First-principles data

Q: What does r2SCAN meta-GGA give for CuAu-ordered Ga0.5Al0.5N (temperature: 300)?
A: The lattice contribution to the c-axis thermal conductivity at 300 K from Boltzmann transport theory at the r2SCAN level is 118.51 W m⁻¹ K⁻¹.

Task: estimate the r²SCAN+rVV10 result for Cs4HfSe4 [P-43n].
Answer: V/N 42.1 Å³/atom

When SnTe (Fm-3m) is measured, the volume is 31.11 Å³/atom (diffraction).
Q: What does HSEsol give for SnTe [P6_3mc]?
A: The V/N is 31.8 Å³/atom.

Q: What does HSE06 hybrid DFT give for B3H2N3 [P2_1/m]?
A: The theoretical E_g^dir is 5.66 eV.

Q: What does r²SCAN+rVV10 give for F2OS(10-1) surface [P2_1]?
A: The surface energy σ is 0.11 J/m².

Task: estimate the r²SCAN+rVV10 result for CuIn5K4Se10 [I-4].
Answer: density ρ 4.51 g/cc, signed distance to the hull of all other phases (positive above) 62 meV atom⁻¹ and E_coh 3.34 eV per atom

Task: estimate the r2SCAN meta-GGA result for ScSe2 [C2/m] (temperature: 300).
Answer: lattice contribution to the c-axis thermal conductivity at 300 K from Boltzmann transport theory at the r2SCAN level 6.74 W m⁻¹ K⁻¹

Task: estimate the r2SCAN meta-GGA result for O15Zr8 [P1].
Answer: magnetic moment 0.00 μB per atom

Task: estimate the r2SCAN meta-GGA result for Bi6CaS4 [P-3m1].
Answer: V/N 30.4 Å³/atom

Task: estimate the r²SCAN's bands with HSE06's correction to the gap (with spin-orbit coupling) result for CaGa2O4 [Fd-3m] (temperature: 300, carriers: electrons, doping: 19).
Answer: theoretical energy gap including spin-orbit interaction 4.54 eV

Q: What does r2SCAN meta-GGA give for OZn2Zr4 [C2/m]?
A: The formation energy from the elements is -1.02 eV per atom.

Task: estimate the r²SCAN+rVV10 result for AgAl4K3O8(210) surface [P2_1/c].
Answer: surface energy σ 1.32 J/m²

Task: estimate the r2SCAN meta-GGA result for the (11-20) surface of Mg2Ir3Sb [P-3m1].
Answer: work function Φ 4.55 eV

Q: What does r2SCAN meta-GGA give for AgBiO2 [P2_1/m]?
A: The optical dielectric constant calculated with r2SCAN is 5.71.

Experiment gives Al (Fm-3m) a volume of 16.60 Å³/atom (diffraction).
Q: What does r2SCAN meta-GGA give for Al [P63/mmc]?
A: The V/N is 15.9 Å³/atom.

Task: estimate the HSE06 hybrid DFT result for RuSeTe [Pmn2_1].
Answer: formation energy from the elements -0.58 eV per atom

Task: estimate the r²SCAN, from the Fermi surface result for RuTa4Te4 [Ibam].
Answer: mean free-carrier plasma frequency ω_pl 2.10 eV

Task: estimate the r²SCAN, Reuss's bound at 300 K result for La2NiOs3 [R-3m].
Answer: bulk modulus (Reuss bound) at 300 K calculated with r²SCAN 156.8 GPa

Q: What does DFT (PBEsol) give for Y9HgTaWMo4O32 [P2]?
A: The magnetic moment is 0.00 μB per atom.

As measured, Cr2O3 (R-3c) has a volume of 9.65 Å³/atom (diffraction).
Q: What does r²SCAN+U give for Cr2O3 [Pbca]?
A: The V/N is 9.6 Å³/atom.

Task: estimate the r2SCAN meta-GGA result for AsCaO5V [P2_1].
Answer: density ρ 4.15 g/cc, signed distance to the hull of all other phases (positive above) 111 meV atom⁻¹ and E_coh 5.34 eV per atom

Q: What does r2SCAN meta-GGA give for Al3GeY2 [R-3m]?
A: The bulk modulus K is 86 GPa.

Measurements on H2MoO4 (P-1) find a formation enthalpy of -256.9 kcal/mol, or -1.591 eV/atom (298 K, white form).
Task: estimate the r²SCAN+rVV10 result for MoO3·H2O [P1].
Answer: formation energy from the elements -1.64 eV per atom

Q: What does r2SCAN meta-GGA give for B2BeN4Si [I-42m]?
A: The modulus of elasticity in shear is 267 GPa and the modulus of elasticity in tension is 620 GPa.

Q: What does optB86b-vdW give for In2SbTe4 [R-3m]?
A: The density ρ is 6.49 g/cc, the signed distance to the hull of all other phases (positive above) is 23 meV atom⁻¹ and the density of states at the Fermi energy is 0.29 per eV per atom.

Q: What does r2SCAN meta-GGA give for LiO3V(11-23) surface [R3c]?
A: The surface energy σ is 0.72 J/m².

Q: What does HSE06 hybrid DFT give for Ac2O7PrRh [Cmcm] (remark: 4f levels left out)?
A: The theoretical E_g^dir is 1.24 eV and the theoretical energy gap including spin-orbit interaction is 1.11 eV.

Q: What does r2SCAN meta-GGA give for Al5As4Si [I-4]?
A: The formation energy from the elements is -0.38 eV per atom.

Q: What does r2SCAN meta-GGA give for Sc2SnO4 [Pnma]?
A: The V/N is 12.8 Å³/atom.

Task: estimate the r2SCAN meta-GGA result for Ba4InPt11 [R3m].
Answer: formation energy from the elements -0.75 eV per atom

Task: estimate the r²SCAN+U result for Co2La3NbO9 [P2_1/c].
Answer: formation energy from the elements -3.02 eV per atom

Q: What does r2SCAN meta-GGA give for MoO4Zn(010) surface [P-1]?
A: The surface energy σ is 0.43 J/m².